Calculated properties

When monoclinic Cu1 Fe1 Ni2 (P2/m) is calculated with DFT (PBE), the volume is 11.4 Å³/atom.

We ran DFT-LDA on hexagonal InGaO₃ and found that its volume is 11.3 Å³/atom. In experiments on InGaO3 (P63/mmc), the volume is 11.42 Å³/atom (diffraction).

When monoclinic Al1 Ga1 In1 N2 Sb1 (Cm) ((1,1) superlattice) is calculated with DFT (PBEsol), the volume is 16.7 Å³/atom.

We ran PET-OMat-S (machine-learned potential) on trigonal C4 Ge1 Si1 Sn2 (P3m1) ((3,3) superlattice) and found that its volume is 13.9 Å³/atom.

When rhombohedral Rb1 S2 Se2 Tl1 Yb2 (R3m) ((1,1) superlattice) is calculated with MACE-MPA-0 (machine-learned potential), the volume is 27.9 Å³/atom.

We ran PET-OMat-S (machine-learned potential) on tetragonal Pr2 Sb1 Ta1 Te2 (P4̄m2) ((1,1) superlattice) (remark: doubtful: it relaxed to a cell whose proportions differ from the given one's by over 8%) and found that its volume is 29.7 Å³/atom.

We ran WC on In2GaAlO6 (R3) and found that its volume is 10.8 Å³/atom.

When zinc-blende GaP (F-43m) is calculated with DFT (r2SCAN), the volume is 20.3 Å³/atom. Experiment gives it a volume of 20.24 Å³/atom (diffraction).

When cubic Ni1 V2 (Fm3̄m) is calculated with DFT (PBEsol), the volume is 13.9 Å³/atom.

We ran MACE-MPA-0 (machine-learned potential) on hexagonal Ni1 Sn1 (P6₃/mmc) and found that its volume is 17.7 Å³/atom. Measurements on Ni1 Sn1 (P63/mmc) find a volume of 18.18 Å³/atom (diffraction).

When alpha-MnSO₄ is calculated with PBE+U, the volume is 12.3 Å³/atom. When it is measured, the volume is 12.09 Å³/atom (diffraction).

We ran PET-MAD-S 1.6 (machine-learned potential) on hexagonal close-packed Cd and found that its volume is 22.3 Å³/atom. Experiment gives it a volume of 21.59 Å³/atom (diffraction).

When hexagonal Ni1 O3 Y1 (P6₃/mmc) is calculated with PET-OMat-S (machine-learned potential), the volume is 12.5 Å³/atom.

When trigonal Mo2 S1 Se3 (P3m1) is calculated with CHGNet 0.3.0+D3(BJ) (machine-learned potential), the volume is 19.1 Å³/atom.

We ran PET-OMAD-S (machine-learned potential) on tetragonal Al4 Sr1 (I4/mmm) and found that its volume is 21.7 Å³/atom.

When monoclinic Nb1 O4 Y1 (P2/c) is calculated with DFT (PBEsol), the volume is 12.0 Å³/atom. As measured, Nb1 O4 Y1 (C2/c) has a volume of 12.22 Å³/atom (diffraction).

When tetragonal Mg1 O2 Zn1 (P4̄m2) ((1,1) superlattice) is calculated with rigid-ion Morse (force field), the volume is 11.9 Å³/atom.

When Pb4GeCSn2 (P-4m2) (3 + 3 superlattice) is calculated with PET-OMAD-S (machine-learned potential), the volume is 30.9 Å³/atom.

When tetragonal Al2 Co4 Ti1 W1 (P4/mmm) ((1,1) superlattice) is calculated with PET-OMat-S (machine-learned potential), the volume is 12.7 Å³/atom.

When tetragonal Al2 In4 N1 P1 Sb4 (P4̄m2) ((2,2) superlattice) is calculated with PET-MAD-S 1.6 (machine-learned potential), the volume is 27.6 Å³/atom.

When tetragonal Br6 Cd1 Cs2 Pb1 (P4/mmm) ((1,1) superlattice) is calculated with PBEsol+D3, the volume is 35.5 Å³/atom.

We ran DFT (PBE) on InBSb2 (P-4m2) and found that its volume is 26.5 Å³/atom.

We ran DFT (PBEsol) on monoclinic As1 In4 P1 Sb2 (Pm) ((1,1) superlattice) and found that its volume is 30.6 Å³/atom.

We ran DFT (PBE) on trigonal Al1 N3 Y2 (P3̄m1) and found that its volume is 12.7 Å³/atom.